Calculated properties

Task: estimate the PBE result for the Mn-Fe-Pd-Ni compound MnFe₄Pd₂Ni₃ (P4mm) (+0.75% uniaxial strain along [100]).
Answer: calculated electronic band gap 0.00 eV

Q: What does PBE+D3(BJ) give for MoVS2Se2 (P-6m2) (+1.5% biaxial strain in the (0001) plane)?
A: The unit-cell edge length a is 3.265 Å, the lattice constant c is 11.94 Å, the calculated density is 5.558 g cm⁻³, the mean distance to the closest neighbouring atom is 2.450 Å, the shortest Mo–neighbor distance in the first coordination shell is 2.522 Å and the longest Mo bond length in the first coordination shell is 2.522 Å.

Q: What does PBEsol give for CdMg₄SSe₄ (Imm2)?
A: The calculated density is 3.588 g cm⁻³, the mean distance to the closest neighbouring atom is 2.543 Å, the unit-cell edge length a is 4.185 Å, the unit cell dimension b is 4.188 Å, the lattice constant c is 29.44 Å and the average Mg-site bond length (4 nearest neighbors) is 2.555 Å.

Task: estimate the PBEsol0 result for WS2 (P63/mmc) (on the lattice of WSe2).
Answer: calculated electronic band gap 1.82 eV
As measured, unstrained WS2 (P63/mmc) has a band gap of 1.35 eV (indirect).

Q: What does PBEsol give for ZnSnPAs (P3m1) (remark: without LO-TO splitting)?
A: The highest optical phonon frequency at Γ is 320 1/cm.

Task: estimate the PBE result for Sr₂TiZrS₆ (strontium titanium zirconium sulfide) (P4/mmm) (remark: doubtful: it includes the strain energy of another functional's geometry).
Answer: E_f -1.57 eV atom⁻¹

Task: estimate the Stillinger-Weber (force field) result for Zn₂STe (P3m1).
Answer: Voigt–Reuss–Hill shear modulus 36.46 GPa, E_VRH 96.98 GPa, elastic constant C11 173.4 GPa, elastic constant C12 87.75 GPa, elastic constant C13 58.42 GPa and elastic constant C33 123.1 GPa

Task: estimate the MACE-MPA-0 (machine-learned potential) result for O3-type NaCrS₂ (-1% biaxial strain in the (0001) plane) (remark: without LO-TO splitting).
Answer: highest optical phonon frequency at Γ 304 1/cm

Q: What does PBEsol give for Ti2GeSi3 (C2) (-4.5% biaxial strain in the (001) plane, other dimensions held)?
A: The mean distance to the closest neighbouring atom is 2.514 Å, the shortest Ti–neighbor distance in the first coordination shell is 2.520 Å and the longest Ti bond length in the first coordination shell is 2.674 Å.

Q: What does PBEsol give for SrBaRhO₄ (strontium barium rhodium oxide) (I4mm) (on the lattice of SrPbRhO4)?
A: The calculated electronic band gap is 0.00 eV.

Task: estimate the rev-vdW-DF2 result for AlB₃N₂As₂ (Pmm2) (at 4 GPa).
Answer: calculated electronic band gap 0.39 eV

Q: What does PBE give for ZrGe₃O₈ (C222)?
A: The calculated Eg^dir is 2.475 eV.

Q: What does AM05 give for B1 TiC (at 5 GPa)?
A: The calculated electronic band gap is 0.00 eV.

Task: estimate the MACE-MPA-0 (machine-learned potential) result for BaCuNiP₂ (barium copper nickel phosphide) (I4̄m2).
Answer: E_f -0.65 eV atom⁻¹

Q: What does LDA give for AgP2SbSe6 (C2) (remark: doubtful)?
A: The electron effective mass is 0.21 m_e.

Task: estimate the PBE result for CuHg3 (Fm-3m) (remark: doubtful: it includes the strain energy of another functional's geometry).
Answer: ΔE relative to Pm3̄m 26.63 meV per atom

Task: estimate the LDA result for Fe₅Co₃B₄ (iron cobalt boride) (Cm) (-2.4% biaxial strain in the (010) plane).
Answer: degree of spin polarisation around EF -12.85 %, maximum site-projected spin moment 1.543 Bohr magnetons, elastic strain energy 16.26 meV per atom and direction-averaged in-plane stress σip (positive for tension) -13.26 GPa

Task: estimate the revPBE result for NbZr₂Mo₃N₆ (niobium zirconium molybdenum nitride) (P3m1) (remark: doubtful: it includes the strain energy of another functional's geometry).
Answer: E_f -0.82 eV atom⁻¹

Q: What does PET-OMAD-S (machine-learned potential) give for NbMoN2 (P-3m1) (-2% uniaxial strain along [0001])?
A: The mean atomic volume is 10.1 Å³/atom.

Task: estimate the r2SCAN result for gamma-CuTi-type ZrAg.
Answer: mean atomic volume 20.0 Å³/atom
Experiment gives ZrAg (P4/nmm) a volume of 19.85 Å³/atom (diffraction).

Task: estimate the PBEsol result for Ba₂SrTi₃O₉ (barium strontium titanium oxide) (Cmmm) (-1.6% uniaxial strain along [100]) (remark: doubtful: the result may have an error that comes from the set-up or the analysis).
Answer: electron effective mass 0.55 m_e

Task: estimate the r2SCAN result for Na₃AlP₂ (sodium aluminum phosphide) (C2/c) (-4.5% biaxial strain in the (001) plane).
Answer: harmonic mean of the directional hole effective masses 1.380 m_e and direction-averaged in-plane stress σip (positive for tension) -2.700 GPa

Q: What does HSE06@PBE give for InAlN₂ (indium aluminum nitride) (P3m1) (+0.75% uniaxial strain along [1-100])?
A: The calculated electronic band gap is 2.06 eV.
Experimentally, Al0.5In0.5N (alloy, wurtzite, P63mc) has an optical gap of 2.56 eV (film, sputtered on sapphire, degenerate n-type 10^20-10^21 cm-3, Burstein-Moss shifted).

Task: estimate the PBEsol result for W₂MoGeSi₅ (Cm) (+3% biaxial strain in the (100) plane).
Answer: density of states within about 0.2 eV of the Fermi energy 0.131 states/eV per atom, elastic strain energy 38.42 meV per atom and direction-averaged in-plane stress σip (positive for tension) 14.26 GPa